First-principles data

PET-MAD-S 1.6 (machine-learned potential) run on Ta₂CAs (space group R3m, #160) finished: lowest ω_opt(Γ) (< 0 if imaginary) = 119.6 cm⁻¹
PET-OMat-S (machine-learned potential) run on Ga5N4As (space group Imm2) (remark: without LO-TO splitting) finished: maximum zone-center phonon frequency (no LO-TO splitting) = 615 cm⁻¹
PET-OMat-S (machine-learned potential) run on W₂GeC (space group P6₃/mmc, #194) finished: heat of formation = 0.13 eV/atom
DFT-HSE06 run on SrCa2SSe2 (space group Immm), -3.6% biaxial strain in the (001) plane finished: computed direct band gap = 3.358 eV, total energy per atom referenced to zero strain = 24.61 meV/atom, average in-plane stress (σ_xx + σ_yy)/2 (tensile > 0) = -4.334 GPa
DFT-PBEsol run on Sc4RuIr3 (space group Im-3m) finished: average volume per atom = 16.1 Å^3/atom
BEEF-vdW run on Zr2Ge (space group I4/mcm) finished: bulk modulus = 121 GPa
DFT-r2SCAN run on MgSnP₂O₈ (space group C2/m, #12), under biaxial strain of -1.5% in the (100) plane (remark: without LO-TO splitting) finished: maximum zone-center phonon frequency (no LO-TO splitting) = 1256 cm⁻¹
TM run on Cd₅MgSTe₅ (space group P3m1, #156) finished: harmonic average of the effective mass of holes over crystal directions = 0.279 m₀
DFT-r2SCAN run on SnHfSi₂O₈ (space group P2/m, #10), fixed SnGeSi₂O₈ cell finished: computed E_gap = 2.83 eV
DFT-r2SCAN run on GaAlNP (space group P3m1, #156), uniaxial strain ∥ [112̄0]: -2.25% finished: lowest ω_opt(Γ) (< 0 if imaginary) = 72.31 cm⁻¹
r2SCAN+D3(BJ) run on 1T-HfSe₂ (space group P3̄m1, #164), under biaxial strain of +1.5% in the (0001) plane finished: average volume per atom = 25.7 Å^3/atom
BEEF-vdW run on Zr2Ta2CoIrSi4 (space group C222) finished: electronic DOS in a window of about ±0.2 eV centered on the Fermi energy = 0.891 states/eV per atom, spin polarization around the Fermi energy = -8.63 %, maximum site-projected spin moment = 0.919 μB
DFT-HSE06 run on TiNbC₂ (space group R3m, #160) finished: θ_D from elastic constants = 767.9 K
SevenNet-0 (machine-learned potential) run on GaAlB₂Sb₄ (space group Cm, #8) finished: lowest ω_opt(Γ) (< 0 if imaginary) = 56.31 cm⁻¹
DFT-r2SCAN run on La₂ZnIn (space group Pmm2, #25) finished: electronic DOS in a window of about ±0.2 eV centered on the Fermi energy = 0.782 states/eV per atom, average band velocity magnitude at E_F = 2.746 10⁵ m/s, intraband plasma frequency ω_p (isotropic average) = 2.623 eV, product of resistivity and electron mean free path, averaged over directions = 23.00 10⁻¹⁶ Ω m²
DFT-r2SCAN run on CoNiCuSn2 (space group P3m1), +1% biaxial strain in the (11-20) plane finished: lowest ω_opt(Γ) (< 0 if imaginary) = 104.0 cm⁻¹
HSE12s run on CdY2Ag (space group Fm-3m) finished: electronic DOS in a window of about ±0.2 eV centered on the Fermi energy = 0.661 states/eV per atom, average band velocity magnitude at E_F = 5.263 10⁵ m/s
r2SCAN-L run on K₂BaMoWO₈ (space group R3m, #160) (remark: doubtful) finished: harmonic average of the effective mass of holes over crystal directions = 4.073 m₀
PET-MAD-S 1.6 (machine-learned potential) run on V (space group Fd3̄m, #227) finished: average volume per atom = 13.8 Å^3/atom; vs expt.: V (Im-3m): volume 13.94 Å³/atom (diffraction)
RPA@r2SCAN run on MgK2ZnF6 (space group Fm-3m) finished: heat of formation = -3.19 eV/atom
DFT-r2SCAN run on Hf₄PtCu (space group P4/mmm, #123) finished: lowest ω_opt(Γ) (< 0 if imaginary) = 57.92 cm⁻¹
DFT-HSE06 run on MgZr3N (space group Pmmm), -3.6% uniaxial strain along [100], other dimensions held finished: lowest ω_opt(Γ) (< 0 if imaginary) = 140.5 cm⁻¹
MS1 run on Ta₂RuAl₃ (space group P6₃/mmc, #194) (remark: doubtful: it includes the strain energy of another functional's geometry) finished: heat of formation = -0.44 eV/atom
MS-B86bl run on Ag₂CuSbS₄ (space group I4̄2m, #121) finished: electronic DOS in a window of about ±0.2 eV centered on the Fermi energy = 0.074 states/eV per atom
DFT-PBEsol run on BaAg₂Ge₂ (space group I4/mmm, #139) finished: ρλ product along [001] = 11.13 10⁻¹⁶ Ω m²
BEEF-vdW run on RbCl₂F (space group P4/mmm, #123), under uniaxial strain of +1% in the [100] direction, other dimensions fixed finished: total energy per atom referenced to zero strain = 0.121 meV/atom, uniaxial normal stress (compression negative) = 0.276 GPa
vdW-DF3-opt1 run on Cu6SnWSe4S4 (space group Imm2) finished: average volume per atom = 20.7 Å^3/atom
DFT-r2SCAN run on Be₄CdTe₅ (space group I4̄m2, #119) (remark: without LO-TO splitting) finished: maximum zone-center phonon frequency (no LO-TO splitting) = 512 cm⁻¹
RS-DDH run on NaGaO2 (space group I-42d), -3% biaxial strain in the (100) plane, other dimensions held finished: computed direct band gap = 6.163 eV
HISS run on HgZnTe₂ (space group I4̄2d, #122), pressurized to 1.5 GPa finished: lowest ω_opt(Γ) (< 0 if imaginary) = 32.19 cm⁻¹
DFT (LDA) run on Ga₂SnTe₄ (space group C2/m, #12), fixed Ga₂GeTe₄ cell finished: electronic DOS in a window of about ±0.2 eV centered on the Fermi energy = 0.334 states/eV per atom
optB88-vdW run on MgZn2Ga2O6 (space group R3m) finished: heat of formation = -2.16 eV/atom